Computed values

Formula & Space group & System & Method & Remark & Result & lab value \\
\hline
W$_2$Mo$_2$STe$_7$ & P1, triclinic & - & r2SCAN+rVV10 & - & length of lattice vector a 3.489 Å; lattice constant b 6.042 Å; c 14.54 Å & - \\
NbIr$_4$Al$_5$ (110) surface & P4/mmm, tetragonal & d$_{slab}$ = 8.4 Å & r2SCAN+SOC & - & density of electronic states g(E) within roughly 0.2 eV on either side of the Fermi level 0.407 states/eV per atom & - \\
L12 TaCo$_3$ & - & - & r2SCAN+rVV10 & - & density of electronic states g(E) within roughly 0.4 eV on either side of the Fermi level 0.789 states/eV per atom & - \\
WB & C2/c, monoclinic & S$_{B}$, site fraction 1/14 & PET-MAD-S 1.6 (machine-learned potential) & - & ΔE$_{sub}$ 4.37 eV & - \\
K$_2$NiF$_4$ (001) surface & I4/mmm, tetragonal & d$_{slab}$ = 6.5 Å & sX-LDA & not the ground state & net spin moment 0.29 μB per atom & - \\
post-perovskite MgGeO$_3$ & - & Ti$_{Mg}$, site fraction 1/6 & HSE06 & doubtful: it includes the strain energy of another functional's geometry & ΔE$_{sub}$ 1.36 eV & - \\
HfIr$_8$ & I4/mmm, tetragonal & - & LDA & - & density of electronic states g(E) within roughly 0.2 eV on either side of the Fermi level 1.132 states/eV per atom & - \\
Ru4Ag2CuNi5 & Cm & - & PBEsol & - & density ρ 10.66 g/cm³; ⟨d$_{NN}$⟩ 2.508 Å; length of lattice vector a 5.104 Å; lattice constant b 8.606 Å; c 7.046 Å; conventional unit cell angle β 100.4 degrees & - \\
wurtzite GaP (11$\bar{2}$0) surface & - & d$_{slab}$ = 5.7 Å & r2SCAN & - & specific surface energy 0.87 J/m^2 & GaP (zinc-blende, F-43m): surface energy = 1.9 J/m² ((110) face) \\
NaCN$_4$H$_3$O & Pmma, orthorhombic & two-dimensional structure, N = 2 layers & HSE06+D3 & - & vertical height h between the lowest and highest atoms 10.60 Å; average layer-to-layer distance 5.648 Å & - \\
ScZrSnC & P-6m2 & - & PBEsol & without LO-TO splitting & top zone-centre optical mode 535 cm^-1 & - \\
Ni$_2$Sn$_3$ & - & slab cut parallel to the (0001) plane, approx. thickness 12 Å, Ge instead of the outermost Sn & PBEsol & doubtful & density of electronic states g(E) within roughly 0.2 eV on either side of the Fermi level 0.500 states/eV per atom & - \\
Ca2AlGeAs & P-1 & P substituting for As, 1 in 6 & r2SCAN & - & ΔE$_{sub}$ 0.03 eV & - \\
MoPd$_8$ (110) surface & I4/mmm, tetragonal & d$_{slab}$ = 17.4 Å & MEAM (force field) & - & specific surface energy 1.62 J/m^2 & - \\
Pb4Se3Te & C2/m & neutral Te-on-Pb antisite (site 1 of 5), 32-atom cell, from the pure elements & MACE-MPA-0 (machine-learned potential) & - & formation enthalpy 1.73 eV & - \\
Pd$_8$AgZn$_2$ (001) surface & Immm, orthorhombic & d$_{slab}$ = 11.9 Å & HSE06 & - & E$_{vac}$ − E$_F$ 4.92 eV & - \\
CuAlSTe (010) surface & Cc, monoclinic & d$_{slab}$ = 7.9 Å & HSE03 & - & calculated smallest direct gap 2.354 eV & - \\
Sr$_3$Cu$_2$Zn$_2$As$_4$ & P$\bar{3}$m1, trigonal & Ni$_{Cu}$, site fraction 1/6 & PET-OMat-S (machine-learned potential) & - & ΔE$_{sub}$ 0.19 eV & - \\
Sr2Rh3PdGe4 & P-4m2 & neutral H interstitial, 30-atom cell & r2SCAN+SOC & - & density of electronic states g(E) within roughly 0.4 eV on either side of the Fermi level 0.560 states/eV per atom & - \\
NbPt$_2$ & - & slab cut parallel to the (110) plane, approx. thickness 10 Å, Ti instead of the outermost Nb & LDA & - & density of electronic states g(E) within roughly 0.2 eV on either side of the Fermi level 0.560 states/eV per atom & - \\
CaMgPd (001) surface & Pnma, orthorhombic & d$_{slab}$ = 12.6 Å & HSE06 & - & density of electronic states g(E) within roughly 0.2 eV on either side of the Fermi level 0.366 states/eV per atom & - \\
Mn$_4$Co$_3$Ni (100) surface & I4/mmm, tetragonal & d$_{slab}$ = 6.0 Å & r2SCAN & - & specific surface energy 2.35 J/m^2 & - \\
LaSc$_2$In$_3$ (110) surface & P4/mmm, tetragonal & d$_{slab}$ = 10.2 Å & v2-sregTM & - & E$_{vac}$ − E$_F$ 3.51 eV & - \\
HfRu$_3$C & Pm$\bar{3}$m, cubic & Ta$_{Hf}$, site fraction 1/8 & HSE06 & - & density of electronic states g(E) within roughly 0.4 eV on either side of the Fermi level 0.213 states/eV per atom & - \\
HfWN (11$\bar{2}$0) surface & P3m1, trigonal & d$_{slab}$ = 7.8 Å & HSE06 & doubtful: it includes the strain energy of another functional's geometry & specific surface energy 2.48 J/m^2 & - \\
B$_4$P$_2$AsSb & P$\bar{4}$m2, tetragonal & S$_{As}$, site fraction 1/8 & r2SCAN+D3(BJ) & - & calculated width of the largest electronic gap close to E$_F$ 0.731 eV; calculated energy gap between occupied and unoccupied states 0.000 eV & - \\
La$_3$Bi$_2$S (11$\bar{2}$0) surface & P$\bar{3}$m1, trigonal & d$_{slab}$ = 8.9 Å & r2SCAN & - & specific surface energy 0.87 J/m^2 & - \\
RuIr & Cm, monoclinic & Pt$_{Ru}$ (site 5 of 5), site fraction 1/15 & HSE06 & doubtful: it includes the strain energy of another functional's geometry & ΔE$_{sub}$ 0.42 eV & - \\
Nb$_3$CrAl$_2$C$_2$ & P3m1, trigonal & neutral Vac$_{Al}$ (12-fold site), pure-element reservoirs, 32-atom supercell & r2SCAN & - & formation enthalpy 3.38 eV & - \\
Cu$_2$SiS$_3$ & Fdd2, orthorhombic & Te$_{S}$ (site 3 of 3), site fraction 1/12 & r2SCAN & - & calculated width of the largest electronic gap close to E$_F$ 1.290 eV; calculated energy gap between occupied and unoccupied states 1.290 eV & undoped Cu2SiS3 (Cc): band gap = 2.56 eV (powder) \\
Y$_2$VIr$_3$ & R$\bar{3}$m, rhombohedral & neutral Va$_{V}$, 24-atom host supercell & HISS+SOC & - & density of electronic states g(E) within roughly 0.4 eV on either side of the Fermi level 0.406 states/eV per atom & - \\
willemite (Zn$_2$SiO$_4$) & - & Sb$_{Zn}$ (site 2 of 2), site fraction 1/12 & TASK & doubtful: differences from other cells or methods may come from unequal k-meshes, smearings or other settings & maximum atom-resolved spin moment 0.341 μ_B & - \\